Computed values

Li2Pt4BiAsO8 (P4mm) by SevenNet-0 (machine-learned potential) => bulk modulus 74 GPa
TiRuTe (F-43m), +3% biaxial strain in the (111) plane by PBEsol => electron effective mass 0.64 electron masses
ordered Mg₀.₅Cd₀.₅Se (R-3m) by vdW-DF-cx => volume 21.9 Å³ per atom
ordered MgS₀.₂₅Se₀.₇₅ (Cc) by MACE-MPA-0 (machine-learned potential) => energy relative to the Pm order -0.159 meV/atom
In2Ga2AlN5 (C2221), -1% uniaxial strain along [010] by PBE => energy relative to the unstrained cell 0.544 meV/atom, uniaxial stress, positive in tension -1.256 GPa
CaCuNiP₂ (I-4m2) by BLYP => lowest optical phonon at the zone centre (negative if imaginary) 59.94 cm⁻¹
Fe₃Co₂Mn (P-3m1), -1% biaxial strain in the (10-10) plane by AM05 => density of states within about 0.2 eV of the Fermi level 1.040 states/eV per atom, spin polarisation near the Fermi level 28.02 %, largest spin moment on one atom 2.522 μB
TaWS₂Se₂ (P3m1) by r²SCAN+D3(BJ) => density of states within about 0.4 eV of the Fermi level 0.318 states/eV per atom
InGaS3 (R3c), +0.8% biaxial strain in the (0001) plane by PBE (remark: doubtful: the gap is so narrow that the bands may be crossed or inverted) => calculated band gap 0.08 eV; vs observed: unstrained InGaS3 (P61): band gap 2.73 eV (imaging spectroscopic ellipsometry)
ScCu₃Se₃ (R-3), +3% biaxial strain in the (0001) plane by LDA => calculated smallest direct gap 0.891 eV
Re₃B (Cmcm), -1.5% uniaxial strain along [100], other dimensions held by PET-MAD-S 1.6 (machine-learned potential) => energy relative to the unstrained cell 3.881 meV/atom, uniaxial stress, positive in tension -6.784 GPa
CaTa2O6 (P42/mnm) by PBE0@PBE => calculated smallest direct gap 5.073 eV
B2 CoAl (Pm-3m) by PBE => formation energy -0.57 eV per atom; vs observed: formation enthalpy -110 kJ/mol (thermochemical measurement)
Ge₂MnS₄, 2D form by PBEsol (remark: doubtful) => work function 5.66 eV
AuPdSnBi (P3m1) by MACE-MPA-0 (machine-learned potential) => shear modulus (Hill average) 18.30 GPa, Young's modulus (Hill average) 50.82 GPa, elastic constant C11 97.23 GPa, elastic constant C12 73.23 GPa, elastic constant C13 55.94 GPa, elastic constant C33 118.3 GPa
Pb₂TiTaO₆ (P4/mmm), -0.5% uniaxial strain along [100] by PBEsol (remark: doubtful) => largest spin moment on one atom 0.333 μB